Computed values

InGa3O6 (Cm) (-3% biaxial strain in the (010) plane) was studied in DFT (PBE), where its cell volume per atom equals 11.4 Å³/atom.

In experiments on NbPO5 (P4/n), the volume is 11.97 Å³/atom (298 K, diffraction). monoclinic niobium oxyphosphate (NbPO5) (C2/c) was studied in PET-OMat-S (machine-learned potential), where its cell volume per atom equals 13.6 Å³/atom.

Measurements on CoP (Pnma) find a volume of 11.66 Å³/atom (diffraction). orthorhombic cobalt monophosphide (CoP) (Pnma) was studied in DFT (PBEsol), where its cell volume per atom equals 11.1 Å³/atom.

Within DFT (PBE), TaSn (P-3m1) is found to have a cell volume per atom of 24.8 Å³/atom.

When GdCo5 (P6/mmm) is measured, the volume is 14.12 Å³/atom (diffraction). Within SevenNet-l3i5 (machine-learned potential), CaCu5-type GdCo5 (remark: not the ground state) is found to have a cell volume per atom of 13.9 Å³/atom.

Within GFN1-xTB (tight binding), trigonal In2Ga2N3Sb (P3m1) is found to have a cell volume per atom of 16.4 Å³/atom.

Experiment gives NiSi2 (Fm-3m) a volume of 13.17 Å³/atom (diffraction). NiSi2 (Fm-3m) was studied in PW91, where its cell volume per atom equals 13.5 Å³/atom.

In the lab, CoRhAs (Pnma) shows a volume of 12.99 Å³/atom (diffraction). Within DFT (PBEsol), hexagonal CoRhAs (P-62m) is found to have a cell volume per atom of 13.4 Å³/atom.

trigonal HfTi2Mo3N6 (P3m1) was studied in SCAN, where its cell volume per atom equals 10.1 Å³/atom.

orthorhombic SiGe (Pmma) (biaxially strained by +1% in the (010) plane) was studied in GFN1-xTB (tight binding), where its cell volume per atom equals 23.4 Å³/atom.

rhombohedral In3Ga2P4As (R3m) (ε_[0001] = +1.5%, uniaxial) was studied in SevenNet-0 (machine-learned potential), where its cell volume per atom equals 24.9 Å³/atom.

trigonal Mg2ZnO3 (P-3m1) (biaxially strained by -1.2% in the (0001) plane) was studied in r2SCAN meta-GGA, where its cell volume per atom equals 9.2 Å³/atom.